We ran vdW-DF-C09 on Mg$_{3}$CdHfO$_{6}$ (R3m) and found that its average DOS within approximately ±0.4 eV of the Fermi level is 0.283 states/eV per atom.
We ran PBEsol on ZnYGaSe$_{2}$Te$_{2}$ (C2) (remark: doubtful) and found that its static dielectric constant κ is 17.8.
When Ga2B2As3Sb (P3m1) (+2% biaxial strain in the (10-10) plane, other dimensions held) is calculated with PBEsol, the average DOS within approximately ±0.2 eV of the Fermi level is 0.229 states/eV per atom, the strain energy per atom is 8.996 meV atom⁻¹ and the avg. in-plane stress (+ = tension) is 3.648 GPa.
We ran EAM (force field) on Ta$_{6}$W (C2/m) and found that its G$_{Hill}$ is 76.49 GPa, its E$_{VRH}$ is 204.1 GPa, its VRH Poisson's ratio is 0.334, its longitudinal sound velocity v$_{l}$ (polycrystalline) is 4.242 km s⁻¹, its speed of sound (shear waves, polycrystal) is 2.117 km s⁻¹ and its Debye temperature from elastic constants is 271.6 K.
When ZrSnPt$_{2}$Se$_{8}$ (P1) (+2% biaxial strain parallel to (001)) is calculated with GW (G₀W₀@r2SCAN), the computed E$_{g}$ is 1.23 eV.
We ran HSE06 on Cu2ZnGeS4 (P1, #1) and found that its formation energy is -0.56 eV per atom.
We ran TM on IrRh$_{6}$Cd (P4/mmm) (remark: doubtful: it includes the strain energy of another functional's geometry) and found that its formation energy is 0.01 eV per atom.
We ran r²SCAN on ordered Cd$_{0.2}$Zn$_{0.8}$S$_{0.4}$Se$_{0.6}$ (R3m) (+2.4% biaxial strain parallel to (0001)) and found that its CBM effective mass is 0.14 mₑ.
Measurements on RbMnAs (P4/nmm) find an ordered moment of 4.05 μB (powder, for Mn, 10.6 K, neutron diffraction). We ran HSE06 on RbMnAs (P4/nmm) (remark: doubtful: this method may have relaxed the cell to another structure than the given one) and found that its highest spin magnetic moment among all atomic sites is 4.143 μB.
We ran HSE06 on SrLa$_{2}$RuO$_{6}$ (R$\bar{3}$) (remark: doubtful: it includes the strain energy of another functional's geometry) and found that its formation energy is -2.70 eV per atom.
We ran PBEsol+DMFT on dicobalt boride (Co$_{2}$B) (Pnma) and found that its largest long-lived d-shell local moment in the paramagnetic state is 0.397 μB, its largest instantaneous d-electron local moment is 1.495 μB and its quasiparticle mass enhancement factor m*/m$_{b}$ is 1.609.
We ran HSE06 on ordered Ge$_{0.8}$Sn$_{0.2}$S$_{0.2}$Te$_{0.8}$ (R$\bar{3}$m) (under an applied pressure of 0.5 GPa) and found that its computed min. direct gap is 0.171 eV.
In the lab, AuCl3 (P21/c) shows a formation enthalpy of -28.3 kcal/mol (298 K). We ran MACE-MPA-0 (machine-learned potential) on gold trichloride (AuCl$_{3}$) (P2$_{1}$/c) (remark: doubtful: it includes the strain energy of another functional's geometry) and found that its formation energy is -0.37 eV per atom.
We ran MACE-MPA-0 (machine-learned potential) on TaCo$_{2}$ (Fd$\bar{3}$m) (fixed PuCo$_{2}$ cell) (remark: without LO-TO splitting) and found that its top zone-centre optical mode is 235 1/cm.
Experiment gives unstrained CdSiP2 (I-42d) a smallest direct gap of 2.71 eV (300 K, reflectance spectra). When cadmium silicon phosphide chalcopyrite (-2.4% [110] uniaxial strain) is calculated with LDA, the computed min. direct gap is 1.325 eV.
We ran PET-OMAD-S (machine-learned potential) on La2TiN2S2 (I4/mmm) and found that its G$_{Hill}$ is 43.48 GPa, its E$_{VRH}$ is 112.4 GPa, its elastic tensor component C$_{11}$ is 195.3 GPa, its elastic tensor component C$_{12}$ is 102.7 GPa, its elastic tensor component C$_{13}$ is 49.97 GPa and its elastic tensor component C$_{33}$ is 95.64 GPa.
We ran DD-PBE0 on SbO2IF8 (P21/c) and found that its computed E$_{g}$ is 7.56 eV.
We ran PBEsol on La2CoRu2Ni (C2/m) (on the lattice of La2IrRu2Ni) and found that its magnetic moment per atom is 0.15 μB per atom.
We ran PBEsol on Sc$_{2}$Co$_{3}$Ir$_{3}$B$_{4}$ (P6/mmm) ([1$\bar{1}$00], [0001] shear strain component = +1.12%) and found that its average DOS within approximately ±0.4 eV of the Fermi level is 0.547 states/eV per atom, its highest spin magnetic moment among all atomic sites is 0.000 μB, its strain energy per atom is 0.609 meV atom⁻¹ and its shear stress τ is 1.522 GPa.
When ilmenite nickel(II) titanate is calculated with r²SCAN, the computed E$_{g}$ is 2.21 eV.
We ran SevenNet-0 (machine-learned potential) on ScV2O6 (C2/m) and found that its wavenumber of the lowest-lying optical phonon at the Brillouin zone centre (negative if imaginary) is -322.6 1/cm.
We ran r2SCAN+rVV10 on ordered SnZn$_{0.5}$Cd$_{0.5}$Te$_{2}$ (P3m1) (-1% biaxial strain parallel to (0001)) and found that its strain energy per atom is 1.523 meV atom⁻¹ and its avg. in-plane stress (+ = tension) is -0.638 GPa.
We ran DD-RSH-CAM on Mg2SnSiAs4 (I-4) (-2% biaxial strain in the (100) plane) and found that its computed min. direct gap is 1.856 eV and its optical transition energy (median) is 4.524 eV.
We ran HISS on La$_{2}$Au$_{6}$Zn (P$\bar{3}$m1) and found that its computed E$_{g}$ is 0.00 eV.